DFT results

Task: estimate the PET-OMat-S (machine-learned potential) result for ThNi (Pnma).
Answer: Voigt–Reuss–Hill shear modulus 22.38 GPa, Young's modulus (Voigt–Reuss–Hill average) 61.76 GPa, Poisson's ratio (Voigt–Reuss–Hill average) 0.380, polycrystalline longitudinal elastic wave velocity vl 3.202 km/s, shear sound speed (polycrystalline) 1.411 km/s and elastic Debye temperature θD 170.6 K

Task: estimate the LDA result for Hg4Te3Se (P-43m) (remark: doubtful).
Answer: Voigt–Reuss–Hill shear modulus 11.09 GPa, Young's modulus (Voigt–Reuss–Hill average) 30.93 GPa, Poisson's ratio (Voigt–Reuss–Hill average) 0.394, polycrystalline longitudinal elastic wave velocity vl 2.803 km/s, shear sound speed (polycrystalline) 1.171 km/s and elastic Debye temperature θD 123.7 K

Q: What does CHGNet 0.3.0 (machine-learned potential) give for Ni2HfTiO6 (R3)?
A: The Voigt–Reuss–Hill shear modulus is 53.33 GPa, the Young's modulus (Voigt–Reuss–Hill average) is 141.8 GPa, the ΔE_mix vs. R-3 NiTiO3 and R-3 NiHfO3 is 1.255 meV/atom, the Poisson's ratio (Voigt–Reuss–Hill average) is 0.329, the polycrystalline longitudinal elastic wave velocity vl is 5.602 km/s and the shear sound speed (polycrystalline) is 2.827 km/s.

Experiment gives NbTiCN (alloy, Fm-3m) a Young's modulus of 460 GPa (sound velocity) and a Poisson's ratio of 0.22 (sound velocity).
Task: estimate the MACE-MPA-0 (machine-learned potential) result for NbTiCN (I-4m2).
Answer: Voigt–Reuss–Hill shear modulus 177.7 GPa, Young's modulus (Voigt–Reuss–Hill average) 444.0 GPa, frequency of the highest optical mode at Γ in the computed cell 665.9 cm⁻¹, ΔE_mix vs. P4/mmm NbTiN2 and P4/mmm NbTiC2 -54.46 meV/atom, Poisson's ratio (Voigt–Reuss–Hill average) 0.249 and polycrystalline longitudinal elastic wave velocity vl 8.955 km/s

Q: What does PET-MAD-S 1.6 (machine-learned potential) give for Al6Sb2PAs3 (P31m)?
A: The Voigt–Reuss–Hill shear modulus is 36.10 GPa, the Young's modulus (Voigt–Reuss–Hill average) is 91.03 GPa, the frequency of the highest optical mode at Γ in the computed cell is 415.2 cm⁻¹, the ΔE_mix vs. P3m1 Al2PAs and P3m1 Al2SbAs is 0.147 meV/atom, the Poisson's ratio (Voigt–Reuss–Hill average) is 0.261 and the Vickers hardness HV from an empirical formula is 5.451 GPa.

Experimentally, ZrO2 (Fm-3m) has a Young's modulus of 200 GPa (cubic, ceramic, 293 K) and a Poisson's ratio of 0.31 (cubic, 298 K). Experimentally, ZrO2 (monoclinic, P21/c) has a shear modulus of 97 GPa (polycrystal, extrapolated to zero porosity). Experimentally, ZrO2 (phase not stated) has a longitudinal speed of sound of 7020 m/s (ceramic, sample density 5.70 g/cm3) and a transverse speed of sound of 3660 m/s, or 3.66 km/s (ceramic, sample density 5.70 g/cm3).
Task: estimate the rigid-ion Morse (force field) result for cubic zirconia.
Answer: Voigt–Reuss–Hill shear modulus 161.8 GPa, Young's modulus (Voigt–Reuss–Hill average) 412.1 GPa, Poisson's ratio (Voigt–Reuss–Hill average) 0.273, polycrystalline longitudinal elastic wave velocity vl 9.151 km/s, shear sound speed (polycrystalline) 5.111 km/s and elastic Debye temperature θD 761.5 K

Q: What does SevenNet-l3i5 (machine-learned potential) give for FeNi2 (I4/mmm)?
A: The Voigt–Reuss–Hill shear modulus is 61.90 GPa, the Young's modulus (Voigt–Reuss–Hill average) is 169.9 GPa, the elastic stiffness constant C11 is 279.1 GPa, the elastic stiffness constant C12 is 154.0 GPa, the elastic stiffness constant C13 is 223.2 GPa and the elastic stiffness constant C33 is 296.0 GPa.

Q: What does PET-MAD-S 1.6 (machine-learned potential) give for W6MoN7 (P-6m2)?
A: The Voigt–Reuss–Hill shear modulus is 128.3 GPa, the Young's modulus (Voigt–Reuss–Hill average) is 341.6 GPa, the elastic stiffness constant C11 is 535.9 GPa, the elastic stiffness constant C12 is 204.6 GPa, the elastic stiffness constant C13 is 239.5 GPa and the elastic stiffness constant C33 is 614.8 GPa.

Task: estimate the SevenNet-l3i5 (machine-learned potential) result for Sn3Si5 (P-43m).
Answer: Voigt–Reuss–Hill shear modulus 27.44 GPa, Young's modulus (Voigt–Reuss–Hill average) 70.15 GPa, frequency of the highest optical mode at Γ in the computed cell 396.3 cm⁻¹ and ΔH_mix from the Fd-3m end members Si and Sn 170.5 meV/atom

When AlCu3 (bcc, Im-3m) is measured, the Young's modulus is 81.4 GPa (polycrystal, 873 K).
Task: estimate the r²SCAN result for L12 AlCu3 (Pm-3m).
Answer: Voigt–Reuss–Hill shear modulus 52.53 GPa, Young's modulus (Voigt–Reuss–Hill average) 141.3 GPa, ΔH_mix from the Fm-3m end members Al and Cu -184.3 meV/atom, Poisson's ratio (Voigt–Reuss–Hill average) 0.344, polycrystalline longitudinal elastic wave velocity vl 5.441 km/s and shear sound speed (polycrystalline) 2.650 km/s

Q: What does MACE-MPA-0 (machine-learned potential) give for CoIrSi2 (Pmn21) (remark: doubtful: it relaxed to a cell whose proportions differ from the given one's by over 8%)?
A: The Voigt–Reuss–Hill shear modulus is 89.95 GPa, the Young's modulus (Voigt–Reuss–Hill average) is 232.7 GPa, the frequency of the highest optical mode at Γ in the computed cell is 458.1 cm⁻¹ and the ΔE_mix vs. Pnma IrSi and Pnma CoSi is 3.332 meV/atom.

Task: estimate the MACE-MPA-0+D3(BJ) (machine-learned potential) result for La2ScAlO6 (R-3).
Answer: Voigt–Reuss–Hill shear modulus 79.35 GPa, Young's modulus (Voigt–Reuss–Hill average) 207.8 GPa, frequency of the highest optical mode at Γ in the computed cell 701.7 cm⁻¹, Poisson's ratio (Voigt–Reuss–Hill average) 0.309, polycrystalline longitudinal elastic wave velocity vl 6.829 km/s and shear sound speed (polycrystalline) 3.586 km/s

Task: estimate the MACE-MPA-0 (machine-learned potential) result for BaSr2Ti3O9 (P-3m1).
Answer: Voigt–Reuss–Hill shear modulus 106.6 GPa, Young's modulus (Voigt–Reuss–Hill average) 265.5 GPa, elastic stiffness constant C11 321.6 GPa, elastic stiffness constant C12 103.8 GPa, elastic stiffness constant C13 97.33 GPa and elastic stiffness constant C33 324.1 GPa

Task: estimate the PET-OMat-S+D3(BJ) (machine-learned potential) result for Al2TeSe (P-6m2).
Answer: Voigt–Reuss–Hill shear modulus 16.73 GPa, Young's modulus (Voigt–Reuss–Hill average) 41.92 GPa, elastic stiffness constant C11 80.55 GPa, elastic stiffness constant C12 21.22 GPa, elastic stiffness constant C13 8.59 GPa and elastic stiffness constant C33 37.82 GPa

Task: estimate the PET-OMat-S (machine-learned potential) result for In2Ga4As3N3 (Cm).
Answer: Voigt–Reuss–Hill shear modulus 41.32 GPa, Young's modulus (Voigt–Reuss–Hill average) 106.2 GPa, frequency of the highest optical mode at Γ in the computed cell 542.9 cm⁻¹, ΔE_mix vs. Cmc21 InGa2N3 and Cmc21 InGa2As3 184.8 meV/atom, Poisson's ratio (Voigt–Reuss–Hill average) 0.285 and Vickers hardness HV from an empirical formula 6.239 GPa

Q: What does MACE-MPA-0 (machine-learned potential) give for TaNbN2 (P321)?
A: The Voigt–Reuss–Hill shear modulus is 96.57 GPa, the Young's modulus (Voigt–Reuss–Hill average) is 265.6 GPa, the frequency of the highest optical mode at Γ in the computed cell is 541.0 cm⁻¹ and the ΔE_mix vs. P-62m TaN and P-62m NbN is -6.464 meV/atom.

Q: What does PET-OMat-S (machine-learned potential) give for IrCoNiCu (Pmm2)?
A: The Voigt–Reuss–Hill shear modulus is 97.15 GPa, the Young's modulus (Voigt–Reuss–Hill average) is 248.7 GPa, the Poisson's ratio (Voigt–Reuss–Hill average) is 0.280, the polycrystalline longitudinal elastic wave velocity vl is 4.968 km/s, the shear sound speed (polycrystalline) is 2.746 km/s and the elastic Debye temperature θD is 397.5 K.

Q: What does PET-OMat-S (machine-learned potential) give for SnSi3Ge4 (P-43m)?
A: The Voigt–Reuss–Hill shear modulus is 43.67 GPa, the Young's modulus (Voigt–Reuss–Hill average) is 106.4 GPa, the ΔE_mix vs. F-43m SiGe and F-43m SnGe is 39.66 meV/atom, the Poisson's ratio (Voigt–Reuss–Hill average) is 0.219, the Vickers hardness HV from an empirical formula is 6.594 GPa and the polycrystalline longitudinal elastic wave velocity vl is 5.301 km/s.

Q: What does PET-MAD-S 1.6+D3(BJ) (machine-learned potential) give for SrCa2F6 (Immm)?
A: The Voigt–Reuss–Hill shear modulus is 36.38 GPa and the Young's modulus (Voigt–Reuss–Hill average) is 95.22 GPa.

Q: What does PET-MAD-S 1.6 (machine-learned potential) give for Nb5MoN6 (P-6m2)?
A: The Voigt–Reuss–Hill shear modulus is 167.8 GPa, the Young's modulus (Voigt–Reuss–Hill average) is 410.2 GPa, the elastic stiffness constant C11 is 467.5 GPa, the elastic stiffness constant C12 is 181.3 GPa, the elastic stiffness constant C13 is 85.19 GPa and the elastic stiffness constant C33 is 576.7 GPa.

Q: What does PET-OMAD-S (machine-learned potential) give for Ag2BrCl (P4/mmm)?
A: The Voigt–Reuss–Hill shear modulus is 8.93 GPa, the Young's modulus (Voigt–Reuss–Hill average) is 25.34 GPa, the ΔE_mix vs. Fm-3m AgBr and Fm-3m AgCl is 5.645 meV/atom, the Poisson's ratio (Voigt–Reuss–Hill average) is 0.418, the polycrystalline longitudinal elastic wave velocity vl is 3.161 km/s and the shear sound speed (polycrystalline) is 1.184 km/s.

Task: estimate the MACE-MPA-0 (machine-learned potential) result for Cd2Hg3Se2Te3 (Imm2).
Answer: Voigt–Reuss–Hill shear modulus 13.29 GPa, Young's modulus (Voigt–Reuss–Hill average) 35.45 GPa, Poisson's ratio (Voigt–Reuss–Hill average) 0.334, polycrystalline longitudinal elastic wave velocity vl 2.840 km/s, shear sound speed (polycrystalline) 1.419 km/s and elastic Debye temperature θD 145.7 K

Q: What does PBE give for In3SbP2 (I-4m2) (remark: doubtful)?
A: The Voigt–Reuss–Hill shear modulus is 19.92 GPa, the Young's modulus (Voigt–Reuss–Hill average) is 52.69 GPa, the elastic stiffness constant C11 is 70.58 GPa, the elastic stiffness constant C12 is 41.35 GPa, the elastic stiffness constant C13 is 38.02 GPa and the elastic stiffness constant C33 is 70.35 GPa.

Q: What does SevenNet-0+D3(BJ) (machine-learned potential) give for Na2CeYSe4 (C2/m)?
A: The Voigt–Reuss–Hill shear modulus is 21.94 GPa and the Young's modulus (Voigt–Reuss–Hill average) is 55.80 GPa.